Simulation summary

compound & space group & case & lab value & method & remark & result \\
\hline
SrCaCd2O4 & I4/mmm & - & - & DFT-LDA & - & density of electronic states g(E) within roughly 0.2 eV on either side of the Fermi level 0.103 states/eV per atom \\
WIr$_{2}$Co intermetallic & Amm2 & - & - & HSE06 hybrid DFT & doubtful & volume per atom 14 Å3/atom \\
CuAsTe & Pbcn & on the lattice of CuAsSe & - & TM & - & density of electronic states g(E) within roughly 0.4 eV on either side of the Fermi level 0.236 states/eV per atom \\
Pd$_{5}$Ag$_{4}$ intermetallic & I4/mmm & - & - & PET-OMat-S (machine-learned potential) & - & G$_{VRH}$ 42.01 GPa; E$_{VRH}$ 113.6 GPa; elastic tensor component C$_{11}$ 198.9 GPa; elastic tensor component C$_{12}$ 74.70 GPa; elastic tensor component C$_{13}$ 112.5 GPa; elastic tensor component C$_{33}$ 158.0 GPa \\
BaSrZn2 & R3m & - & - & SOGGA & - & volume per atom 35 Å3/atom \\
Sn2HgSeTe2 & I4/mmm & - & - & optB88-vdW+U & - & calculated E$_{g}$ 0.0 eV \\
tin(IV) oxide (SnO$_{2}$) & I$\bar{4}$2d & - & SnO2 (P42/mnm): bulk modulus 205 GPa & BEEF-vdW & - & B$_{0}$ 15 GPa \\
CsReCl6 & R-3m & at 1 GPa & - & TASK & - & density of electronic states g(E) within roughly 0.2 eV on either side of the Fermi level 0.572 states/eV per atom; spin polarization near the Fermi level 100 %; max. atomic spin moment m$_{s}$ 1.923 Bohr magnetons \\
silver chromium telluride (AgCrTe$_{2}$) & Cm & - & - & MACE-MPA-0 (machine-learned potential) & not the ground state & volume per atom 27 Å3/atom \\
V$_{6}$CrRu intermetallic & P4/mmm & - & - & r2SCAN meta-GGA & - & density of electronic states g(E) within roughly 0.2 eV on either side of the Fermi level 1.034 states/eV per atom \\
TaPt$_{2}$Pd intermetallic & Pmmn & - & - & MN12-L & - & reflectivity at 589 nm 54.35 %; real part of the complex refractive index at 589 nm 4.506; extinction coefficient k at 589 nm 3.027; real part of the complex refractive index at 193 nm 1.256; extinction coefficient k at 193 nm 2.287 \\
C$_{2}$N$_{2}$S$_{3}$ & Pnma & under an applied pressure of 4 GPa & C2N2S3 (Pnma) at ambient pressure: volume 19.37 Å³/atom (diffraction) & r2SCAN+D3(BJ) & - & volume per atom 16 Å3/atom \\
barium strontium platinum telluride (BaSr$_{3}$Pt$_{4}$Te$_{4}$) & C2/m & under uniaxial strain of -1% in the [010] direction & - & HISS & - & volume per atom 27 Å3/atom \\
rock salt zinc monoxide & - & under uniaxial strain of -1% in the [111] direction & unstrained ZnO (wurtzite, P63mc): hole mass 0.59 m_e (single value) & DFT (PBEsol) & doubtful & m$_{h}$* (harmonic average over directions) 0.760 m_e \\
La$_{3}$Zr$_{3}$Pd$_{8}$ intermetallic & R3 & - & - & HSE06 hybrid DFT & - & density of electronic states g(E) within roughly 0.4 eV on either side of the Fermi level 0.517 states/eV per atom \\
HP-clinoenstatite magnesium metasilicate & - & - & MgSiO3 (I): formation enthalpy -1548.9 kJ/mol (298.15 K, HF solution calorimetry) & HSE06 hybrid DFT & doubtful: it includes the strain energy of another functional's geometry & formation enthalpy -3.0 eV atom⁻¹ \\
Pb$_{4}$SSb$_{2}$ & I4/mmm & - & - & PET-MAD-S 1.6 (machine-learned potential) & - & frequency of the lowest Γ-point optical mode (negative values denote imaginary frequencies) -71.01 cm-1 \\
TiPtSi & P63mc & - & - & DFT (PBEsol) & - & transverse sound velocity v$_{t}$ of the polycrystalline aggregate 2.750 km s⁻¹; θ$_{D}$ from the mean sound velocity 371.4 K \\
CmPt$_{2}$ & Fd$\bar{3}$m & under uniaxial strain of -0.5% in the [111] direction & - & HSE06 hybrid DFT & - & net spin moment 2.4 μB per atom \\
Ni2PdCuSn4 & P-3m1 & - & - & DFT (PBEsol) & without LO-TO splitting & highest optical phonon frequency at Γ 250 cm-1 \\
Hf$_{4}$NbFe$_{5}$ intermetallic & P4/mmm & spin polarisation off & - & r2SCAN meta-GGA & - & density of electronic states g(E) within roughly 0.4 eV on either side of the Fermi level 0.750 states/eV per atom \\
Ti2Ru7 & Fmmm & +1.5% uniaxial strain along [001] & - & HSE06 hybrid DFT & - & volume per atom 14 Å3/atom \\
S$_{3}$Se$_{5}$Ti$_{3}$Zr & Cm & - & - & r2SCAN+D3(BJ) & - & volume per atom 22 Å3/atom \\
Sn3O4 & Pbam & - & - & MACE-MPA-0 (machine-learned potential) & - & B$_{0}$ 46 GPa \\
lead mercury telluride (PbHgTe$_{2}$) & C2/m & - & - & r2SCAN-L & - & calculated E$_{g}$ 0.0 eV \\
manganese tetraboride (MnB$_{4}$) & Pnnm & under uniaxial strain of +1.5% in the [100] direction & - & r2SCAN+rVV10 & - & net spin moment 0.1 μB per atom \\
lead molybdenum fluoride (PbMoF$_{6}$) & R$\bar{3}$m & - & - & DFT-LDA & - & volume per atom 13 Å3/atom \\
magnesium beryllium mercury telluride (MgBeHg$_{2}$Te$_{4}$) & P3m1 & - & - & HSE06 hybrid DFT & - & calculated E$_{g}$ 1.0 eV \\
TaNb$_{2}$Mo$_{3}$ intermetallic & I4/mmm & I4/mmm atomic arrangement with 67% mixed pairs & - & r2SCAN meta-GGA & - & ρ 10.88 g/cm³; average nearest-neighbor distance 2.784 Å; lattice parameter a 4.553 Å; c lattice constant 19.28 Å \\
calcium zinc oxide (Ca$_{3}$ZnO) & Pm$\bar{3}$m & under biaxial strain of -1% in the (110) plane & - & BEEF-vdW & - & density of electronic states g(E) within roughly 0.2 eV on either side of the Fermi level 0.629 states/eV per atom; strain energy 1.543 meV per atom; half-trace of the in-plane stress tensor (compression negative) -0.990 GPa \\
strontium calcium nitride (SrCaN$_{4}$) & C2 & - & - & PET-OMAD-S (machine-learned potential) & - & G$_{VRH}$ 29.77 GPa; E$_{VRH}$ 77.80 GPa; Poisson's ratio from the Hill-averaged bulk and shear moduli 0.307; v$_{L}$ (polycrystal) 5.358 km s⁻¹; transverse sound velocity v$_{t}$ of the polycrystalline aggregate 2.829 km s⁻¹; θ$_{D}$ from the mean sound velocity 393.8 K \\
BaCdO$_{8}$S$_{2}$ & R$\bar{3}$ & - & - & MS-PBEl & doubtful: it includes the strain energy of another functional's geometry & formation enthalpy -1.8 eV atom⁻¹ \\